| Crystal | Symmetry | Case | Method | Remark | Result | experimental value |
|---|---|---|---|---|---|---|
| MoO9W2 | #65 | biaxial ε∥ = +0.75%, (001) plane | GGA-PBE | - | lattice parameter along the a axis 7.515 angstrom; cell length b 12.99 angstrom; cell length c 3.826 angstrom; theoretical density 5.404 g cm⁻³; mean nearest-neighbour (NN) spacing 1.920 angstrom; distance from molybdenum to the closest atom in its first coordination shell 1.913 angstrom | - |
| CdCeCuO4 | #107 | +0.5% axial strain in the [110] direction | GGA-PBEsol | - | volume per atom 12.4 Å³ per atom | - |
| GaMn2NNi | #123 | - | SevenNet-l3i5 (machine-learned potential) | - | lowest q = 0 optical phonon frequency ν_opt (minus sign if imaginary) -151.8 cm-1 | - |
| Hf2N5Zr3 | #139 | - | GGA-PBEsol | - | volume per atom 11.6 Å³ per atom | - |
| O2Si | #12 | - | DFT-LDA | - | volume per atom 8.9 Å³ per atom | O2Si (P3121): volume = 12.62 Å³/atom (diffraction) |
| Hf3Mo3Sn2 | #155 | biaxial ε∥ = +1.2%, (11-20) plane | SevenNet-l3i5 (machine-learned potential) | - | volume per atom 19.1 Å³ per atom | - |
| Ga2NAs | R3m | - | GGA-PBE | - | heat of formation -0.16 eV per atom | - |
| Mg3S2Se | #146 | - | r2SCAN meta-GGA | - | theoretical density 2.521 g cm⁻³; mean nearest-neighbour (NN) spacing 2.466 angstrom; lattice parameter along the a axis 7.075 angstrom; cell length c 19.69 angstrom; avg. NN distance at the Mg site (4 neighbors) 2.490 angstrom | - |
| O6RuSnSr2 | #123 | - | DFT-LDA | - | total magnetic moment per atom 0.00 Bohr magnetons per atom | - |
| O4SiSn | #14 | +1% axial strain in the [100] direction | PET-OMAD-S (machine-learned potential) | - | volume per atom 9.9 Å³ per atom | - |
| InGa3P2Sb2 | Pm | - | MACE-MPA-0 (machine-learned potential) | - | volume per atom 26.6 Å³ per atom | - |
| NiCO3 | R-3c | +2% uniaxial strain along [11-20] | r2SCAN meta-GGA | doubtful | direction-averaged hole mass mh (harmonic mean) 3.300 m_e | - |
| GeSn | #186 | - | r2SCAN meta-GGA | - | relative energy E_rel (reference: F222 structure) -240.4 meV/atom | - |
| ZnSn3O4 | Pmm2 | - | r2SCAN+D3(BJ) | - | me* 0.47 m_e | - |
| GeSi3 | Pmn21 | +1.5% biaxial strain in the (001) plane | GGA-PBEsol | - | lowest q = 0 optical phonon frequency ν_opt (minus sign if imaginary) 97.22 cm-1 | - |
| INa | #225 | external pressure of 2 GPa | GGA-PBE | - | volume per atom 31.4 Å³ per atom | INa (Fm-3m) at ambient pressure: volume = 33.90 Å³/atom (diffraction) |
| Se6Sn2V | #164 | - | rev-vdW-DF2 | - | heat of formation -0.40 eV per atom | - |
| cubic perovskite KO3Ta | - | +2.4% biaxial strain parallel to (111), zero out-of-plane strain | GGA-PBE | doubtful | direction-averaged hole mass mh (harmonic mean) 1.509 m_e | - |
| Nb2O10PTa | #6 | - | PET-OMat-S (machine-learned potential) | - | volume per atom 15.8 Å³ per atom | - |
| B1 AlN | - | - | GW (G₀W₀@PBE) | - | theoretical lowest direct bandgap 7.124 eV | AlN (F-43m): smallest direct gap = 5.93 eV (film, spectroscopic ellipsometry) |
| zinc-blende CdS | #216 | -1.5% axial strain in the [001] direction | PBEsol+D3(BJ) | - | strain energy 0.428 meV/atom; σ (uniaxial, tension positive) -0.368 GPa | - |
| SiSn7 | #156 | biaxial ε∥ = +1.5%, (0001) plane | SCAN | - | theoretical band gap 0.00 eV | - |
| CPb2Si | #8 | - | r2SCAN meta-GGA | doubtful: the result may have an error that comes from the set-up or the analysis | average distance from the Pb site to its first coordination shell 2.678 angstrom | - |
| Al3As2P | #8 | - | PBE+D3 | doubtful: it includes the strain energy of another functional's geometry | heat of formation -0.53 eV per atom | - |
| NbV | #65 | biaxial ε∥ = +1.2%, (010) plane | GGA-PBE | - | volume per atom 16.0 Å³ per atom | - |
| BrFMg | #194 | +2.4% axial strain in the [1-100] direction | GGA-PBEsol | - | volume per atom 23.0 Å³ per atom | - |
| MoSe2TaTe2 | #187 | - | DFT-LDA | - | heat of formation -0.41 eV per atom | - |
| MgO3Ti perovskite | #62 | - | r2SCAN meta-GGA | - | heat of formation -3.21 eV per atom | MgO3Ti (R-3): formation enthalpy = -1571.8 kJ/mol, or -3.2581 eV/atom (298 K) |
| S2Se2SnTa | #12 | - | PBE+D3(BJ) | - | heat of formation -0.67 eV per atom | - |
| Ge2LaMn2 | #139 | -4.5% biaxial strain parallel to (001), zero out-of-plane strain | GGA-PBEsol | - | total magnetic moment per atom 0.76 Bohr magnetons per atom | unstrained Ge2LaMn2 (I4/mmm): saturation moment per atom = 0.624 μB (single crystal, 10 K, SQUID magnetometry) |
| Co3NiSi8 | #65 | +4.5% axial strain in the [100] direction | GGA-PBE | - | density of states N(E) averaged over approximately EF ± 0.4 eV 0.290 states/eV per atom; strain energy 16.24 meV/atom; σ (uniaxial, tension positive) 9.152 GPa | - |
| Ge5Si3Sn2 | #160 | biaxial ε∥ = -2.25%, (11-20) plane | GGA-PBE | - | density of states N(E) averaged over approximately EF ± 0.2 eV 0.064 states/eV per atom; strain energy 10.99 meV/atom; average in-plane stress (tensile positive) -3.047 GPa | - |